RhTcHf₂ in P4/mmm | r2SCAN | volume per atom 17 Å^3/atom
IrIn6 in P4/mmm | r2SCAN | volume per atom 24 Å^3/atom
Ni₄Si₅ in P6₃/mmc, NM calculation | r2SCAN | volume per atom 13 Å^3/atom
lead cyanamide in Pnma | r2SCAN+rVV10 | volume per atom 16 Å^3/atom [experiment: PbCN2 (Pna21): volume = 15.75 Å³/atom (diffraction)]
Sn₃Fe₂Mn in Cmmm | r2SCAN | volume per atom 19 Å^3/atom
SrPdIn2 in Cmcm | r2SCAN+rVV10 | volume per atom 24 Å^3/atom
Pd2AuSn2 in P3m1 | r2SCAN | volume per atom 20 Å^3/atom
zinc gallate in R3̄ | r2SCAN | volume per atom 13 Å^3/atom
Pd₄Y₂P₃ in I4̄m2 | r2SCAN | volume per atom 18 Å^3/atom
Zr24W7ReN48 in Cm | r2SCAN | volume per atom 12 Å^3/atom
La6In2O in Fm-3m | r2SCAN+rVV10 | volume per atom 29 Å^3/atom
Ca26MnO27 in Fm-3m | r2SCAN0 | volume per atom 14 Å^3/atom
Cu4Al in P213 | r2SCAN | volume per atom 12 Å^3/atom
Sn₂CoLa₆ in Fm3̄m | r2SCAN | volume per atom 31 Å^3/atom
IrNiP in Pnma | r2SCAN | volume per atom 13 Å^3/atom
Y3Ni6Ga2 in Im-3m | r2SCAN | volume per atom 16 Å^3/atom
AlCuSiSe₄ in I4̄ | r2SCAN+rVV10 | volume per atom 23 Å^3/atom
Rb2LiVO4 in Cmc21 | r2SCAN | volume per atom 17 Å^3/atom [experiment: volume = 17.05 Å³/atom (diffraction)]
MgAg₂SiTe₄ in I4̄ | r2SCANh | volume per atom 31 Å^3/atom
Ga₃Cu₂Zr₂ in Cmcm | r2SCAN | volume per atom 16 Å^3/atom
TaFeB in P-62m | r2SCAN | volume per atom 11 Å^3/atom
ZnCa₂AsN in P4/mmm | r2SCAN+rVV10 | volume per atom 18 Å^3/atom
HgBa in Pm3̄m | r2SCAN | volume per atom 36 Å^3/atom
SnHfY in P4/nmm | PBEsol | volume per atom 25 Å^3/atom